monoclinic Pt5Rh (C2/m) by r2SCAN meta-GGA (remark: without LO-TO splitting) => maximum zone-center phonon frequency (no LO-TO splitting) 207 cm-1
orthorhombic AuY2Ge (Amm2), with the lattice vectors of Y2PdGe by PET-OMat-S (machine-learned potential) (remark: without LO-TO splitting) => maximum zone-center phonon frequency (no LO-TO splitting) 193 cm-1
cubic Ru4YLa (F-43m) by SevenNet-0 (machine-learned potential) (remark: without LO-TO splitting) => maximum zone-center phonon frequency (no LO-TO splitting) 160 cm-1
rutile IrO2, under uniaxial strain of -1% in the [100] direction by HSE06 hybrid DFT (remark: without LO-TO splitting) => maximum zone-center phonon frequency (no LO-TO splitting) 773 cm-1; vs lab value: unstrained IrO2 (rutile, P42/mnm): highest zone-centre phonon = 752 cm⁻¹ (A1g, highest of Raman-active modes only, Raman scattering)
orthorhombic In2SrBaN2 (Imma) by r2SCAN meta-GGA (remark: without LO-TO splitting) => maximum zone-center phonon frequency (no LO-TO splitting) 593 cm-1
orthorhombic AlIn3P2Sb2 (Pmm2) by r2SCAN meta-GGA (remark: without LO-TO splitting) => maximum zone-center phonon frequency (no LO-TO splitting) 357 cm-1
orthorhombic NiSi (Pmmn), +1.12% [001]/[010] shear strain by HSE06 hybrid DFT (remark: without LO-TO splitting) => maximum zone-center phonon frequency (no LO-TO splitting) 420 cm-1; vs lab value: NiSi (Pnma): highest zone-centre phonon = 398 cm⁻¹ (film, Raman scattering at room temperature)
trigonal PbGaO3 (P-31m) by DFT (PBEsol) (remark: without LO-TO splitting) => maximum zone-center phonon frequency (no LO-TO splitting) 632 cm-1
Hg5S4Se (R3m) by MACE-MPA-0 (machine-learned potential) (remark: without LO-TO splitting) => maximum zone-center phonon frequency (no LO-TO splitting) 257 cm-1
trigonal PtHf2S6 (P-3m1) by optB88-vdW (remark: without LO-TO splitting) => maximum zone-center phonon frequency (no LO-TO splitting) 337 cm-1
PbCdTe2 (Pmc21) by PET-OMat-S (machine-learned potential) (remark: without LO-TO splitting) => maximum zone-center phonon frequency (no LO-TO splitting) 139 cm-1
EuMoCoP2 (I-4m2), on the lattice of EuFeCoP2 by r2SCAN meta-GGA (remark: without LO-TO splitting) => maximum zone-center phonon frequency (no LO-TO splitting) 453 cm-1
LiLuPdSn (F-43m), on the lattice of LiLuNiSn by MACE-MPA-0 (machine-learned potential) (remark: without LO-TO splitting) => maximum zone-center phonon frequency (no LO-TO splitting) 420 cm-1
tetragonal ScZrSi2Bi2 (P4mm) by HSE06 hybrid DFT (remark: without LO-TO splitting) => maximum zone-center phonon frequency (no LO-TO splitting) 318 cm-1
NbCdGa2 (P4/mmm) by r2SCAN meta-GGA (remark: without LO-TO splitting) => maximum zone-center phonon frequency (no LO-TO splitting) 211 cm-1
cubic SnPdZr (F-43m) by DFT (PBEsol) (remark: without LO-TO splitting) => maximum zone-center phonon frequency (no LO-TO splitting) 199 cm-1
PbGe3Si (Imm2), +3% uniaxial strain along [010], other dimensions held by PET-MAD-S 1.6 (machine-learned potential) (remark: without LO-TO splitting) => maximum zone-center phonon frequency (no LO-TO splitting) 423 cm-1
tetragonal Al5PdY (P4/mmm) by DFT (PBEsol) (remark: without LO-TO splitting) => maximum zone-center phonon frequency (no LO-TO splitting) 330 cm-1
monoclinic Al4GeO8 (C2/m), under uniaxial strain of +2% in the [100] direction by DFT (PBEsol) (remark: without LO-TO splitting) => maximum zone-center phonon frequency (no LO-TO splitting) 878 cm-1
orthorhombic RbCsTe2 (Pmc2_1), +1% (001) biaxial strain by PET-OMat-S+D3(BJ) (machine-learned potential) (remark: without LO-TO splitting) => maximum zone-center phonon frequency (no LO-TO splitting) 158 cm-1
Zn5Se4Te (R3m) by SevenNet-0 (machine-learned potential) (remark: without LO-TO splitting) => maximum zone-center phonon frequency (no LO-TO splitting) 209 cm-1
trigonal PbHg2SSe2 (P3m1) by PET-MAD-S 1.6 (machine-learned potential) (remark: without LO-TO splitting) => maximum zone-center phonon frequency (no LO-TO splitting) 261 cm-1
orthorhombic TiZrMgO5 (Cmc2_1) by DFT (PBEsol) (remark: without LO-TO splitting) => maximum zone-center phonon frequency (no LO-TO splitting) 742 cm-1
trigonal ZnCdSeTe (P3m1), ε_biax = -4.5% in the (0001) plane, all other strains zero by DFT (PBEsol) (remark: without LO-TO splitting) => maximum zone-center phonon frequency (no LO-TO splitting) 248 cm-1
hexagonal LaFBr2 (P6_3/mmc), under uniaxial strain of +1.5% in the [11-20] direction by r2SCAN+D3(BJ) (remark: without LO-TO splitting) => maximum zone-center phonon frequency (no LO-TO splitting) 308 cm-1
tetragonal AcAgPH (P4/nmm), +3.6% [100]/[001] shear strain by DFT (PBEsol) (remark: without LO-TO splitting) => maximum zone-center phonon frequency (no LO-TO splitting) 923 cm-1
rhombohedral BiLaCa2O6 (R-3) by HISS (remark: without LO-TO splitting) => maximum zone-center phonon frequency (no LO-TO splitting) 678 cm-1
tetragonal MgKBN2 (I-4m2) by BLYP (remark: without LO-TO splitting) => maximum zone-center phonon frequency (no LO-TO splitting) 1625 cm-1
trigonal GaIn2Sc3N6 (P3m1) by r2SCAN+D3(BJ) (remark: without LO-TO splitting) => maximum zone-center phonon frequency (no LO-TO splitting) 688 cm-1
HfPbSe3Te (P3m1), +2.4% biaxial strain in the (0001) plane by r2SCAN+D3(BJ) (remark: without LO-TO splitting) => maximum zone-center phonon frequency (no LO-TO splitting) 194 cm-1
hexagonal Zr2N2Se (P6_3/mmc), under 8 GPa by HSE06 hybrid DFT (remark: without LO-TO splitting) => maximum zone-center phonon frequency (no LO-TO splitting) 683 cm-1
hexagonal Zr2N2Te (P6_3/mmc), under 15 GPa by HSE06 hybrid DFT (remark: without LO-TO splitting) => maximum zone-center phonon frequency (no LO-TO splitting) 668 cm-1